Na3Bi2(BO3)3 (No. 14), gap: own, wavelength: 589, thickness: 500 | r²SCAN with independent particles and r²SCANh's gap, at 589 nm | refractive index at 589 nm, if that lies below the direct gap 1.89 | birefringence at 589 nm, if that lies below the direct gap 0.149
BiMnVO5 (P-1) | r²SCAN+U | shear modulus 30 GPa | Young's modulus 76 GPa
zinc monoselenide (ZnSe) (No. 186) | r²SCAN | volume 22.7 Å³ per atom; vs lab value: ZnSe (F-43m): volume 22.55 Å³/atom (diffraction)
beta-diboron trioxide (No. 36) | Boltzmann equation in the hybrid HSE06 | share of the lattice thermal conductivity that is tunnelling between modes at 300 K by the Boltzmann equation in HSE06 0.30 % | ratio of the best direction's lattice thermal conductivity to the worst's at 300 K by the Boltzmann equation in HSE06 1.15 | lattice thermal conductivity in its worst direction at 300 K by the Boltzmann equation in HSE06 111.51 W/(m K) | mean width of the phonons, as a share of their frequency, at 300 K by the Boltzmann equation in HSE06 0.32 % | mean lattice thermal conductivity at 300 K by the Boltzmann equation in HSE06 122.34 W/(m K) | mean lattice thermal conductivity in HSE06 at 300 K in grains of 20 nm 21.51 W/(m K); vs lab value: B2O3 (amorphous): thermal conductivity 0.58 W/(m K) (300 K)
MgNi2Sn2 (No. 59) | r²SCAN | magnetic moment 0.00 μB per atom
AgCuZnSnTe4 (I-4) | r²SCAN+rVV10 | formation energy -0.23 eV per atom
MgBeSi2P4 (No. 82) | HSE | calculated least direct gap 1.96 eV
La2Hg3Sn3 (No. 47) | r²SCAN+rVV10 | magnetic moment 0.00 μB per atom
In2SiSe (I-42d) | r²SCANh | calculated band gap 1.20 eV
Fe5Co6Al (No. 164) | r²SCAN | volume 11.4 Å³ per atom
MoPd3 (R-3m) | r²SCAN | formation energy -0.03 eV per atom
full-Heusler ScNi2Sn | Meep, on r²SCAN | wire-grid extinction ratio at 365 nm 30.5 dB | wire-grid transmittance at 365 nm 65 %
stannite-type CuZn2GaS4 | r²SCAN, at 0 K, by one route | spontaneous polarisation 0 μC/cm²
Al2SiTe (No. 33) | MPB, on r²SCAN with the gap of HSE06 (remark: the shortest wavelength that was tried) | shortest wavelength at which a waveguide's dispersion is anomalous 845 nm
1T-germanium ditelluride(11-21) surface | r²SCAN+rVV10 (remark: perhaps lowered by a distortion) | surface energy 0.20 J/m²
GdAgTe2 (P-421m) | Boltzmann equation in r²SCAN (remark: without scattering by spins) | ratio of the best direction's lattice thermal conductivity to the worst's at 300 K by the Boltzmann equation in r2SCAN 1.02 | lattice thermal conductivity in its worst direction at 300 K by the Boltzmann equation in r2SCAN 0.97 W/(m K) | mean lattice thermal conductivity at 300 K by the Boltzmann equation in r2SCAN 0.98 W/(m K) | mean lattice thermal conductivity in r2SCAN at 300 K in grains of 50 nm 0.6 W/(m K)
Cu2HgSiSe4 (No. 121) | r²SCAN+rVV10 | volume 22.2 Å³ per atom
bismuth manganese trioxide (BiMnO3) (No. 62) | r²SCAN+rVV10 | magnetic moment 0.80 μB per atom; vs lab value: BiMnO3 (monoclinic distorted perovskite, C2/c): saturation moment per atom 0.784 μB (magnetization)
Li4Ni(PO4)2 (No. 14) | r²SCAN+U (remark: the magnetic order is undecided) | magnetic moment 0.00 μB per atom
MgZnS2 (No. 33) | HSE | magnetic moment 0.00 μB per atom
Ba4Hf3O10 (No. 139) | HSE | calculated band gap 5.19 eV
TiGeO3 (No. 148) | strained cells' levels (r²SCAN, without spin-orbit coupling) | holes' deformation potential 2.0 eV
ZrTiTe4 (No. 10) | phonons alone in PBEsol, at 300 K | mean free path of electrons at 300 K 5.9 nm
ZrRhGe (Pnma) | r²SCAN | root-mean-square Fermi velocity 3.03 10⁵ m/s | plasma frequency along a 2.54 eV | plasma frequency along b 2.95 eV | plasma frequency along c 3.29 eV